Compound & Space group & experiment & Method & Remark & Result \\
\hline
RuSe$_2$O$_6$ & Imm2 & - & r2SCAN+rVV10 & - & max. atomic moment 0.59 μB; magnetisation μ$_{0M}$ 0.00 T; magnetic energy difference ΔE = E$_{other}$ − E$_{FM}$ (lowest-energy other order) -72.7 meV per magnetic atom \\
intermetallic FeCoIrGa & F$\bar{4}$3m & - & r2SCAN meta-GGA & - & max. atomic moment 3.20 μB; magnetisation μ$_{0M}$ 1.14 T; Fermi-level spin polarization magnitude 88 %; magnetic energy difference ΔE = E$_{other}$ − E$_{FM}$ (lowest-energy other order) 204 meV per magnetic atom \\
Sr$_2$ScOsO$_6$ (strontium scandium osmium oxide) & Cmc2$_1$ & Sr2ScOsO6 (P21/c): ordered moment 1.6 μB (powder, for Os, neutron diffraction) & r2SCAN meta-GGA & - & max. atomic moment 1.18 μB; magnetisation μ$_{0M}$ 0.00 T; magnetic energy difference ΔE = E$_{other}$ − E$_{FM}$ (lowest-energy other order) -196 meV per magnetic atom \\
RbMnSb (rubidium manganese antimonide) & P4/nmm & ordered moment 4.22 μB (powder, for Mn, 9.9 K, neutron diffraction) & r2SCAN+rVV10 & - & max. atomic moment 4.28 μB; magnetisation μ$_{0M}$ 0.00 T; magnetic energy difference ΔE = E$_{other}$ − E$_{FM}$ (lowest-energy other order) -258 meV per magnetic atom \\
CrTaF8 & C2/c & - & r2SCAN+U & the magnetic order is undecided & max. atomic moment 2.42 μB; magnetisation μ$_{0M}$ 0.20 T; magnetic energy difference ΔE = E$_{other}$ − E$_{FM}$ (lowest-energy other order) 0.0 meV per magnetic atom \\
NiFe2S4 & Imma & - & r2SCAN meta-GGA & - & max. atomic moment 3.56 μB; magnetisation μ$_{0M}$ 0.18 T; Fermi-level spin polarization magnitude 17 %; magnetic energy difference ΔE = E$_{other}$ − E$_{FM}$ (lowest-energy other order) -135 meV per magnetic atom \\
BiMnO$_3$ (bismuth manganese oxide) & P2$_1$/c & BiMnO3 (monoclinic distorted perovskite, C2/c): saturation moment per atom 0.72 μB (ceramic, 5 K, magnetometry); BiMnO3 (monoclinic perovskite, C2): ordered moment 3.2 μB (for Mn, 20 K, neutron powder diffraction) & r2SCAN+U & - & max. atomic moment 3.43 μB; magnetisation μ$_{0M}$ 0.76 T; magnetic energy difference ΔE = E$_{other}$ − E$_{FM}$ (lowest-energy other order) 28 meV per magnetic atom \\
KCoF$_4$ (potassium cobalt fluoride) & P2$_1$/m & - & r2SCAN+U & - & max. atomic moment 3.06 μB; magnetisation μ$_{0M}$ 0.00 T; magnetic energy difference ΔE = E$_{other}$ − E$_{FM}$ (lowest-energy other order) -131.3 meV per magnetic atom \\
UHfN$_2$ (uranium hafnium nitride) & P4$_2$/mmc & - & r2SCAN meta-GGA & - & max. atomic moment 1.35 μB; magnetisation μ$_{0M}$ 0.40 T; Fermi-level spin polarization magnitude 40 %; magnetic energy difference ΔE = E$_{other}$ − E$_{FM}$ (lowest-energy other order) 25 meV per magnetic atom \\
YFe$_4$Si$_2$ (yttrium iron silicide) & Pnnm & - & r2SCAN meta-GGA & - & max. atomic moment 2.58 μB; magnetisation μ$_{0M}$ 1.07 T; Fermi-level spin polarization magnitude 24 %; magnetic energy difference ΔE = E$_{other}$ − E$_{FM}$ (lowest-energy other order) 7 meV per magnetic atom \\
intermetallic GdZn & Pm$\bar{3}$m & saturation moment per atom 3.35 μB (CsCl type) & r2SCAN meta-GGA & - & max. atomic moment 7.30 μB; magnetisation μ$_{0M}$ 1.96 T; Fermi-level spin polarization magnitude 13 %; magnetic energy difference ΔE = E$_{other}$ − E$_{FM}$ (lowest-energy other order) 37 meV per magnetic atom \\
MoRuP (molybdenum ruthenium phosphide) & P$\bar{6}$2m & - & r2SCAN meta-GGA & the magnetic order is undecided & max. atomic moment 0.40 μB; magnetisation μ$_{0M}$ 0.07 T; Fermi-level spin polarization magnitude 22 %; magnetic energy difference ΔE = E$_{other}$ − E$_{FM}$ (lowest-energy other order) -1 meV per magnetic atom \\
NbVO$_3$(OH) & Cc & - & r2SCAN+rVV10 & - & max. atomic moment 1.90 μB; magnetisation μ$_{0M}$ 0.50 T; magnetic energy difference ΔE = E$_{other}$ − E$_{FM}$ (lowest-energy other order) 14 meV per magnetic atom \\
Cu4VPCl6 & F-43m, #216 & - & r2SCAN+U & - & max. atomic moment 2.48 μB; magnetisation μ$_{0M}$ 0.00 T; Fermi-level spin polarization magnitude 0.0 %; magnetic energy difference ΔE = E$_{other}$ − E$_{FM}$ (lowest-energy other order) -19 meV per magnetic atom \\
SrCu(SeO3)2 & C2/c & - & r2SCAN meta-GGA & the magnetic order is undecided & max. atomic moment 0.66 μB; magnetisation μ$_{0M}$ 0.00 T; magnetic energy difference ΔE = E$_{other}$ − E$_{FM}$ (lowest-energy other order) 0.0 meV per magnetic atom \\
CsMn$_2$AsS & Cmcm & - & r2SCAN meta-GGA & - & max. atomic moment 3.96 μB; magnetisation μ$_{0M}$ 0.00 T; magnetic energy difference ΔE = E$_{other}$ − E$_{FM}$ (lowest-energy other order) -443 meV per magnetic atom \\
Y$_2$CrO$_5$ (yttrium chromium oxide) & Pnma & - & r2SCAN+U & - & max. atomic moment 1.57 μB; magnetisation μ$_{0M}$ 0.00 T; magnetic energy difference ΔE = E$_{other}$ − E$_{FM}$ (lowest-energy other order) -0.9 meV per magnetic atom \\
BaCoMnOS2 & Pmm2 & - & r2SCAN meta-GGA & - & max. atomic moment 3.63 μB; magnetisation μ$_{0M}$ 0.00 T; magnetic energy difference ΔE = E$_{other}$ − E$_{FM}$ (lowest-energy other order) -174.8 meV per magnetic atom \\
CsTiCl$_3$ (cesium titanium chloride) & P6$_3$/mmc & - & r2SCAN+rVV10 & - & max. atomic moment 1.35 μB; magnetisation μ$_{0M}$ 0.00 T \\
Hf4Co2In4Sn & P2/m & - & r2SCAN meta-GGA & - & max. atomic moment 1.04 μB; magnetisation μ$_{0M}$ 0.00 T; Fermi-level spin polarization magnitude 0.0 %; magnetic energy difference ΔE = E$_{other}$ − E$_{FM}$ (lowest-energy other order) -35 meV per magnetic atom \\
CuCoF$_6$ (copper cobalt fluoride) & P2$_1$/c & - & r2SCAN+U & - & max. atomic moment 3.08 μB; magnetisation μ$_{0M}$ 0.00 T; magnetic energy difference ΔE = E$_{other}$ − E$_{FM}$ (lowest-energy other order) -145 meV per magnetic atom \\
LiMn$_2$O$_4$ (lithium manganese oxide) & P$\bar{3}$m1 & - & r2SCAN+U & - & max. atomic moment 4.21 μB; magnetisation μ$_{0M}$ 1.20 T; magnetic energy difference ΔE = E$_{other}$ − E$_{FM}$ (lowest-energy other order) 9.7 meV per magnetic atom \\
CrVI6 & P-31m & - & r2SCAN+rVV10 & the magnetic order is undecided & max. atomic moment 3.05 μB; magnetisation μ$_{0M}$ 0.21 T; magnetic energy difference ΔE = E$_{other}$ − E$_{FM}$ (lowest-energy other order) 1 meV per magnetic atom \\
LiOsBrF5 & P4/n & - & r2SCAN meta-GGA & - & max. atomic moment 1.34 μB; magnetisation μ$_{0M}$ 0.00 T; magnetic energy difference ΔE = E$_{other}$ − E$_{FM}$ (lowest-energy other order) -22 meV per magnetic atom \\